{"compound": "trigonal TiSnTaS6", "space_group": "P3m1", "system": "-1% biaxial strain in the (0001) plane", "method": "r2SCAN+D3(BJ)", "density of states within about 0.2 eV of the Fermi level [states/eV per atom]": 0.254, "energy relative to the unstrained cell [meV/atom]": 2.633, "mean in-plane stress, positive in tension [GPa]": -1.970}
{"compound": "cubic TiS2", "space_group": "Fd-3m", "system": "+2.25% biaxial strain in the (001) plane", "method": "DFT-HSE06", "calculated band gap [eV]": 0.26, "expt.": "unstrained TiS2 (C6 (CdI2 type), P-3m1): optical gap = 0.7 eV (298 K, near-stoichiometric, slightly Ti-rich)"}
{"compound": "cubic NiFe", "space_group": "Pm-3m", "system": "at 7.5 GPa", "method": "PET-OMat-S (machine-learned potential)", "volume [Å³ per atom]": 10.5, "expt.": "NiFe (P4/mmm) at ambient pressure: volume = 11.49 Å³/atom (diffraction)"}
{"compound": "monoclinic HfTaSe4", "space_group": "C2/m", "method": "PBE+D3(BJ)", "density of states within about 0.2 eV of the Fermi level [states/eV per atom]": 0.348}
{"compound": "monoclinic TiSi2O6", "space_group": "C2", "system": "at 5 GPa", "method": "DFT-PBE", "volume [Å³ per atom]": 13.0}
{"compound": "orthorhombic FeB4", "system": "-2.4% biaxial strain in the (100) plane", "method": "SCAN", "density of states within about 0.2 eV of the Fermi level [states/eV per atom]": 0.296, "energy relative to the unstrained cell [meV/atom]": 18.60, "mean in-plane stress, positive in tension [GPa]": -17.19}
{"compound": "orthorhombic TaSbO5", "space_group": "Pmma", "system": "at 8 GPa", "method": "GLLB-SC", "calculated smallest direct gap [eV]": 2.919}
{"compound": "Nb3VC2N2", "space_group": "P3m1", "method": "DFT-PBEsol", "volume [Å³ per atom]": 10.4}
{"compound": "orthorhombic Ba2InSbSe5", "space_group": "Cmc21", "system": "+1.5% biaxial strain in the (001) plane", "method": "CHGNet 0.3.0 (machine-learned potential)", "energy relative to the unstrained cell [meV/atom]": 0.777, "mean in-plane stress, positive in tension [GPa]": 0.263}
{"compound": "rhombohedral WO3", "space_group": "R-3c", "method": "DFT-PBE", "remark": "doubtful", "mean electronic relative permittivity": 9.573, "long-wavelength refractive index (mean over directions)": 3.094, "expt.": "WO3 (P21/c): electronic permittivity = 5 (300 K), refractive index = 2.3"}
{"compound": "orthorhombic Ga3RuC4", "space_group": "Immm", "method": "MACE-MPA-0 (machine-learned potential)", "lowest optical phonon at the zone centre (negative if imaginary) [cm⁻¹]": -73.18}
{"compound": "monoclinic ordered Sn0.25Ge0.25Si0.5O2", "space_group": "C2", "method": "DFT-PBEsol", "hole mass (harmonic mean over directions) [m_e]": 3.518}
{"compound": "Cd3Ga2O6", "space_group": "R3m", "system": "+3% uniaxial strain along [11-20]", "method": "DFT-PBE", "volume [Å³ per atom]": 13.9}
{"compound": "trigonal InGaAlP3", "space_group": "P3m1", "system": "on the lattice of InGaAlAs3", "method": "DFT-PBEsol", "shear modulus (Hill average) [GPa]": 38.44, "Young's modulus (Hill average) [GPa]": 89.81, "elastic constant C11 [GPa]": 99.79, "elastic constant C12 [GPa]": 19.69, "elastic constant C13 [GPa]": 13.83}
{"compound": "Mg3CdZn2O6", "space_group": "Cm", "method": "SevenNet-0 (machine-learned potential)", "remark": "without LO-TO splitting", "top optical phonon [cm⁻¹]": 558}
{"compound": "monoclinic Ge2SiN4", "space_group": "Cc", "system": "+1.2% biaxial strain in the (001) plane", "method": "DFT-PBEsol", "volume [Å³ per atom]": 10.9}
{"compound": "tetragonal ZrCrN2", "space_group": "P4/mmm", "method": "DFT-PBEsol", "energy of formation [eV per atom]": -1.18}
{"compound": "zinc-blende ZnSe", "space_group": "F-43m", "system": "-3% biaxial strain in the (001) plane", "method": "MACE-MPA-0 (machine-learned potential)", "remark": "without LO-TO splitting", "top optical phonon [cm⁻¹]": 205, "expt.": "unstrained ZnSe (zinc blende, F-43m): highest zone-centre phonon = 205 cm⁻¹ (powder, 300 K, Raman scattering)"}
{"compound": "TaMoS4", "space_group": "P-3m1", "method": "optB88-vdW", "volume [Å³ per atom]": 18.9}
{"compound": "tetragonal NaCuTe", "space_group": "P4/nmm", "method": "DFT-HSE06", "calculated smallest direct gap [eV]": 1.654}
{"compound": "hexagonal BaRu2", "space_group": "P6/mmm", "method": "DFT-PBE", "density [g/cm³]": 7.218, "mean distance to the nearest neighbour [Å]": 2.776, "lattice constant a [Å]": 4.130, "lattice constant c [Å]": 5.287, "mean distance from the Ru site to its 3 nearest neighbours [Å]": 2.384}
{"compound": "rhombohedral AgNiAsCl", "space_group": "R3m", "system": "at 20 GPa", "method": "DFT-r2SCAN", "density of states within about 0.2 eV of the Fermi level [states/eV per atom]": 0.436, "mean Fermi velocity [10⁵ m/s]": 3.985}
{"compound": "cubic PbTaO3", "space_group": "Pm-3m", "method": "DFT (LDA)", "energy of formation [eV per atom]": -2.44}
{"compound": "monoclinic AgPdNi2Si4", "space_group": "Pm", "method": "DFT-r2SCAN", "density of states within about 0.2 eV of the Fermi level [states/eV per atom]": 0.315}
{"compound": "trigonal ordered Mg0.5Hg0.5Se", "space_group": "P3m1", "system": "-2.25% uniaxial strain along [1-100], other dimensions held", "method": "GW (G0W0@PBE)", "calculated smallest direct gap [eV]": 0.844}
{"compound": "MgZnO2", "space_group": "Pmn21", "method": "MACE-MPA-0 (machine-learned potential)", "energy of formation [eV per atom]": -2.17}
{"compound": "AgCu2In", "space_group": "P3m1", "method": "PW91", "volume [Å³ per atom]": 16.1}
{"compound": "cubic K3Sb", "system": "at 2 GPa", "method": "PET-OMAD-S (machine-learned potential)", "volume [Å³ per atom]": 32.8, "expt.": "K3Sb (Fm-3m) at ambient pressure: volume = 38.29 Å³/atom (diffraction)"}
{"compound": "tetragonal IrCoAl2", "space_group": "P4/mmm", "system": "+1.6% uniaxial strain along [100]", "method": "DFT-PBE", "net moment [μB per atom]": 0.06}
{"compound": "trigonal ScAl4BN6", "space_group": "P3m1", "method": "DFT-PBE", "hole mass (harmonic mean over directions) [m_e]": 1.110}
{"compound": "Mg5ZnS6", "space_group": "Cmmm", "method": "MACE-MPA-0 (machine-learned potential)", "volume [Å³ per atom]": 17.6}
{"compound": "monoclinic Pb6S3SeTe2", "space_group": "C2/m", "system": "-1.6% uniaxial strain along [100]", "method": "PET-OMAD-S (machine-learned potential)", "energy relative to the unstrained cell [meV/atom]": 0.743, "uniaxial stress, positive in tension [GPa]": -0.525}